Computed values

Calculations on hexagonal zirconium dialuminide (ZrAl$_2$) [P6/mmm] (-4.5% axial strain in the [1$\bar{1}$00] direction) with HSEsol (remark: without LO-TO splitting) yield a maximum zone-center phonon frequency (no LO-TO splitting) of 465 1/cm.
Calculations on tetragonal V$_3$Ni$_2$ [I4/mmm] (+1% axial strain in the [001] direction) with vdW-DF3-opt1 yield a density of states within about 0.2 eV of the Fermi energy of 0.904 states/eV per atom, a ΔE vs. the undeformed cell of 1.065 meV atom⁻¹ and a uniaxial normal stress (compression negative) of 3.067 GPa.
Calculations on VBiO5 [C2/c] (-0.75% biaxial strain in the (001) plane) with HSE yield a calculated band gap of 2.24 eV.
With MACE-MPA-0 (machine-learned potential), we obtain for hexagonal MgScCu [P$\bar{6}$2m] a C$_{44}$ of 43.39 GPa, a Poisson's ratio (Hill) of 0.337, a longitudinal wave velocity of the polycrystalline aggregate of 4.934 km s⁻¹, a S-wave velocity of the polycrystalline material of 2.444 km s⁻¹ and a θ$_D$ from the mean sound velocity of 306.7 K.
Calculations on tetragonal LiAuMoSe$_4$ [I$\bar{4}$] with MACE-MPA-0 (machine-learned potential) yield a volume of 29.0 Å³/atom.
Calculations on In4Bi [P-3m1] (-1.6% uniaxial strain along [1-100]) with r²SCAN yield a density of states within about 0.2 eV of the Fermi energy of 0.420 states/eV per atom, a ΔE vs. the undeformed cell of 0.196 meV atom⁻¹ and a uniaxial normal stress (compression negative) of -0.219 GPa.
With MACE-MPA-0+D3(BJ) (machine-learned potential), we obtain for orthorhombic YGaAl$_2$N$_4$ [Pmm2] (+2.4% axial strain in the [010] direction) a volume of 12.4 Å³/atom.
With RS-DDH, we obtain for CdIn2SnO6 [R3] (+3% uniaxial strain along [1-100]) a calculated band gap of 2.92 eV.
With vdW-DF-cx, we obtain for CdI2-type silicon disulfide a wavenumber of the lowest-lying optical phonon at the Brillouin zone centre (negative if imaginary) of 231.7 1/cm.
Calculations on rhombohedral Pt$_2$AgB [R3m] with GGA-PBEsol yield a wavenumber of the lowest-lying optical phonon at the Brillouin zone centre (negative if imaginary) of 69.40 1/cm.
Calculations on Zr2AsP [R3m] with r²SCAN yield a density of states within about 0.2 eV of the Fermi energy of 0.179 states/eV per atom and an average electron speed at the Fermi level of 3.374 10⁵ m/s.
With r²SCAN, we obtain for trigonal strontium nitride hydride (Sr$_2$NH) [P$\bar{3}$m1] (using the Ba$_2$NH cell parameters) a mean nearest-neighbour (NN) spacing of 2.757 Å and a mean bond length between the Sr site and its 6 nearest neighbours of 2.860 Å.
Calculations on Li₂RbF₃ [No. 71] with AFQMC yield an E$_{coh}$ of 4.219 eV per atom.
With PET-OMAD-S (machine-learned potential), we obtain for CaAgSb [P63mc] a volume of 24.0 Å³/atom. In the lab, CaAgSb (Pnma) shows a volume of 24.75 Å³/atom (diffraction).
Calculations on tetragonal LaBi$_2$O$_4$Br [P4/mmm] (-1.6% axial strain in the [100] direction) with HSE yield a calculated E$_g$^dir of 2.912 eV.
With rVV10, we obtain for InGeCrF6 [P3] (+1.5% uniaxial strain along [11-20], other dimensions held) a largest on-site spin moment of 2.473 Bohr magnetons, a ΔE vs. the undeformed cell of 0.705 meV atom⁻¹ and a uniaxial normal stress (compression negative) of 0.911 GPa.
With HSE, we obtain for tetragonal Sr$_2$Ca$_2$Ru$_4$SiGe$_3$ [I4mm] (+0.8% biaxial strain parallel to (001)) a volume of 22.0 Å³/atom.
Calculations on Al4P3As [Amm2] with TASK yield an electron band mass of 0.30 mₑ.
Calculations on orthorhombic ScPdSi [Pnma] with GGA-PBEsol yield a ΔH$_f$ of -1.04 eV per atom.
With BEEF-vdW, we obtain for tetragonal RbKCaH$_4$ [I4mm] (under +1.8% shear between [001] and [100]) a calculated band gap of 3.58 eV.
Calculations on Sn2PbSi [I-42d] (-1% uniaxial strain along [110]) with r²SCAN yield a density of states within about 0.2 eV of the Fermi energy of 0.042 states/eV per atom, a ΔE vs. the undeformed cell of 0.687 meV atom⁻¹ and a uniaxial normal stress (compression negative) of -0.701 GPa.
With r²SCAN, we obtain for monoclinic wolframite scandium niobate (-1% axial strain in the [001] direction) a wavenumber of the lowest-lying optical phonon at the Brillouin zone centre (negative if imaginary) of 141.4 1/cm, a direction-averaged optical dielectric constant of 4.975 and an orientationally averaged refractive index in the long-wavelength limit of 2.231.
With HSE, we obtain for orthorhombic LaAg$_3$Al$_2$ [Cmmm] a density of states within about 0.2 eV of the Fermi energy of 0.384 states/eV per atom.
Calculations on InGa7Se6S2 [P3m1] with DD-r2SCANH yield a calculated band gap of 2.14 eV.